InTe [R3m]
functional: LDA
mean atomic volume: 34.2 A^3/atom
measured: InTe (Fm-3m): volume 29.22 Å³/atom (diffraction)

TaAgCs2S4 [Fddd]
functional: PBEsol
mean atomic volume: 31.5 A^3/atom
measured: volume 32.40 Å³/atom (diffraction)

Si5C3Ge2 [R3m], +2% (0001) biaxial strain
functional: PET-OMAD-S (machine-learned potential)
mean atomic volume: 14.2 A^3/atom

In2CS [R3m], +2% (0001) biaxial strain
functional: PBEsol
mean atomic volume: 21.2 A^3/atom

Ni9ErP5 [P63/mmc]
functional: PBE
mean atomic volume: 12.8 A^3/atom

Al2NiRu [P4/mmm], uniaxial strain ε = +1.6% along [001]
functional: r²SCAN
mean atomic volume: 12.7 A^3/atom

Ge2SiC [P3m1], external pressure of 4 GPa
functional: PET-OMat-S (machine-learned potential)
mean atomic volume: 17.4 A^3/atom

Ti2PbSrO6 [P4mm], external pressure of 2.5 GPa
functional: SevenNet-l3i5 (machine-learned potential)
mean atomic volume: 12.4 A^3/atom

Sn2PbBaO6 [Amm2], +1% (001) biaxial strain
functional: PBEsol
mean atomic volume: 14.1 A^3/atom

Al2LaRbAs2 [Pm]
functional: PET-OMAD-S (machine-learned potential)
mean atomic volume: 31.8 A^3/atom

Cd8SSe4Te3 [P3m1], -0.5% (0001) biaxial strain
functional: Stillinger-Weber (force field)
mean atomic volume: 29.3 A^3/atom

AlIn2AsSb2 [F222]
functional: PBEsol
mean atomic volume: 24.0 A^3/atom

cubic perovskite MoBaO3
functional: SevenNet-0 (machine-learned potential)
mean atomic volume: 14.3 A^3/atom

SiGe5N8 [Pm], -0.8% (001) biaxial strain
functional: r²SCAN
mean atomic volume: 11.9 A^3/atom

ScB3N4 [Cm]
functional: r²SCAN
mean atomic volume: 8.6 A^3/atom

wurtzite ZnSe [P63mc]
functional: PET-OMat-S (machine-learned potential)
mean atomic volume: 23.6 A^3/atom
measured: volume 22.39 Å³/atom (diffraction)

Zn2MgSe3 [P3m1]
functional: MACE-MPA-0+D3(BJ) (machine-learned potential)
mean atomic volume: 24.0 A^3/atom

T2-MgAl2C2 [P-3m1], -1.6% biaxial strain in the (11-20) plane
functional: LDA
mean atomic volume: 10.8 A^3/atom
measured: unstrained MgAl2C2 (P-3m1): volume 11.49 Å³/atom (298 K, diffraction)

CoZrH3 [Cmcm], treated as non-magnetic
functional: PBEsol
remark: doubtful: the k-mesh, or the interpolation on it, may be too coarse
mean atomic volume: 7.6 A^3/atom

AlGa5P3Sb3 [R3]
functional: PBEsol
mean atomic volume: 24.3 A^3/atom

Ag [Fm-3m]
functional: optB86b-vdW
mean atomic volume: 17.1 A^3/atom
measured: volume 16.87 Å³/atom (diffraction)

WZrHfC [P-6m2], uniaxial strain ε = -3% along [0001]
functional: RPBE
mean atomic volume: 16.6 A^3/atom

HgCdSe2 [P3m1]
functional: PW91
mean atomic volume: 29.6 A^3/atom

GeSiC2 [P3m1]
functional: PBE
mean atomic volume: 11.3 A^3/atom